Simulation summary

crystal & symmetry & system & theory & remark & result & lab value \\
\hline
SnAl$_{3}$La$_{2}$ & Pmm2, no. 25 & - & HISS & - & theoretical bandgap energy 0.0 eV & - \\
Cd$_{2}$Sb$_{2}$O$_{7}$ & C2/m, no. 12 & - & HSE06 & - & lowest zone-center optical phonon frequency (negative if imaginary) 72.92 1/cm & - \\
D019 SnFe$_{3}$ & - & -1% [1$\bar{1}$00] uniaxial strain & HSE06 & - & net magnetic moment μ 2.2 μB/atom & SnFe3 (P63/mmc): net moment = 1.7 μB/atom (at 2 K, by SQUID magnetometry, on a single crystal) \\
AgRbCsSb & Ama2, no. 40 & biaxial ε$_{∥}$ = +1.5%, (001) plane & PBEsol & doubtful & mean clamped-ion dielectric constant 6.998; direction-averaged n(0) 2.645 & - \\
SnAuNi$_{2}$ & Fm$\bar{3}$m, no. 225 & - & HSE06 & - & DOS near E$_{F}$ (about ±0.2 eV) 0.352 states/eV per atom; average v$_{F}$ 10.12 10⁵ m/s & - \\
RuNiSrGe$_{2}$ & I$\bar{4}$m2, no. 119 & biaxially strained by +3% in the (001) plane, cell otherwise fixed & r2SCAN & - & mean distance to the closest neighbouring atom 2.616 Å; d$_{min}$(Ru–first shell) 2.430 Å; maximum distance from Ru to its first-shell neighbors 2.430 Å & - \\
full-Heusler SnPd$_{2}$Hf & - & biaxial ε$_{∥}$ = +0.8%, (001) plane & HSE06 & - & V/N 18 Å³/atom & - \\
CuNi$_{2}$PdSc$_{4}$ & R$\bar{3}$m, no. 166 & shear strain of +3% between the [0001] and [1$\bar{1}$00] directions & HSE12s & - & DOS near E$_{F}$ (about ±0.2 eV) 0.507 states/eV per atom; E$_{strain}$ 2.133 meV atom⁻¹; tangential stress 1.386 GPa & - \\
CdTe & R3m, no. 160 & - & r2SCAN & - & V/N 35 Å³/atom & CdTe (F-43m): volume = 34.01 Å³/atom (diffraction) \\
AlIn$_{3}$AsBi$_{3}$ & Pmm2, no. 25 & - & SevenNet-l3i5 (machine-learned potential) & - & formation energy from the elements 0.0 eV per atom & - \\
InGaAsSb & Pmn21 & - & r2SCAN & - & unit cell dimension a 4.307 Å; b-axis length 8.720 Å; c-axis length 6.071 Å; density 5.552 g/cc; mean distance to the closest neighbouring atom 2.563 Å & - \\
SnTiZrS$_{6}$ & P3m1, no. 156 & - & mTASK & - & m$_{h}$* (harmonic average over directions) 1.143 m0 & - \\